compound  symmetry  case  lab value  functional  remark  result
Ga7AlSb8  Pmm2  neutral Ga vacancy (site 1 of 5), 32-atom cell, from the pure elements  -  HSE06 hybrid DFT  doubtful: it includes the strain energy of another functional's geometry  E_f 2.87 eV
Mn2Pt6Ni  Fmmm  -  -  r2SCAN meta-GGA  not the ground state  enthalpy of formation -0.41 eV/atom
Rb4Sr8Bi4O19F  Fmmm  -  -  TPSSh  doubtful  maximum atom-resolved spin moment 0.000 μ_B
Zr2N2Se  P63/mmc  (10-11) slab, d_slab = 12.2 Å  -  PET-OMat-S (machine-learned potential)  -  specific surface energy 1.59 J m-2
InGa5AlSb7  Cm  neutral vacancy on the antimony sublattice (V(Sb)) (site 4 of 7), calculated in a cell of 28 atoms  -  HSE06 hybrid DFT  -  theoretical energy gap between occupied and unoccupied states 0.000 eV
Cd4ZnSTe2Se2  C2  -  -  r2SCAN meta-GGA  -  Te–neighbour distance averaged over the 4 closest atoms 2.764 Å; Se–neighbour distance averaged over the 4 closest atoms 2.627 Å
GeBiGaTe4  C2/m  two-dimensional structure, thickness of 2 layers  -  HSE06 hybrid DFT  -  CBM depth below vacuum 4.48 eV
Ti3Te  Pm-3m  (111) surface, 9.4 Å film  -  mBEEF  doubtful: it includes the strain energy of another functional's geometry  specific surface energy 1.30 J m-2
YMoO3  Pnma  (100) slab, d_slab = 11.8 Å  -  HSE06 hybrid DFT  not the ground state  ionization potential (IP) 3.71 eV
Cr2Mn  P-3m1  (11-20) surface, 9.8 Å film  -  r2SCAN meta-GGA  -  N(E) within ~0.2 eV of EF 1.322 states/eV per atom
Au4GaSnSb2  I4/mmm  (100) slab, d_slab = 14.0 Å  -  HSE06 hybrid DFT  doubtful  N(E) within ~0.2 eV of EF 0.410 states/eV per atom
Ta4Al2CN  P-3m1  -  -  SevenNet-0 (machine-learned potential)  -  lowest optical-branch frequency at the BZ center (negative for an imaginary mode) 40.20 1/cm
KIO3  Pmn21  -  KIO3 (P1): volume 17.78 Å³/atom (diffraction)  DFT (PBEsol)  -  volume 17.0 Å3/atom
chalcopyrite CdGeP2  -  -  formation enthalpy -97.2 kJ/mol  HSE06 hybrid DFT  -  enthalpy of formation -0.15 eV/atom
YScN2  R-3m  (10-10) slab, d_slab = 4.8 Å  -  r2SCAN meta-GGA  -  workfunction 3.43 eV
TiPd4Al3  R-3m  Sn substituting for Al (site 1 of 2), 1 in 12  -  DFT (PBEsol)  -  ΔE_sub 1.23 eV
YNi4GaAl2  R-3m  neutral Al-on-Y antisite, 32-atom cell  -  N12  doubtful: the average over energy may be far from the value at the Fermi level itself, and can even change the other way  N(E) within ~0.4 eV of EF 0.506 states/eV per atom
ordered ZnS0.25Te0.75  I-42m  (100) slab, d_slab = 5.9 Å  -  DFT (PBEsol)  -  specific surface energy 0.28 J m-2
D022 VPd3  I4/mmm  Sn substituting for Pd (site 2 of 2), 1 in 24  -  r2SCAN meta-GGA  -  lattice parameter along the a axis 3.860 Å; unit-cell parameter c 7.891 Å; average bond length at the dopant site (12 nearest neighbors) 2.795 Å; change in cell volume per atom 1.692 %
epsilon-FeSi  -  arsenic replacing silicon (As(Si)), on 1 of 16 sublattice sites  -  r2SCAN meta-GGA  doubtful: the moment doesn't fit the electron count, so bands are partly filled on this k-mesh  total magnetization of the cell 15.96 μ_B; maximum atom-resolved spin moment 1.352 μ_B
Cs5F4Cl  C2/m  (110) slab, d_slab = 8.1 Å  -  DFT (PBEsol)  -  CBM depth below vacuum 0.90 eV
SrPdAuAs2  -  slab cut parallel to the (100) plane, with a thickness of about 9 Å, orientation given in the ordered crystal's own axes  -  DFT (PBEsol)  -  workfunction 4.08 eV
SrBi2O6  P-31m  selenium replacing oxygen (Se(O)), on 1 of 18 sublattice sites  -  r²SCAN+D3(BJ)  -  ΔE_sub 2.34 eV
Al  -  slab cut parallel to the (0001) plane, t ≈ 14 Å, outermost Al atoms replaced with Ag  -  DFT (PBEsol)  -  workfunction 4.66 eV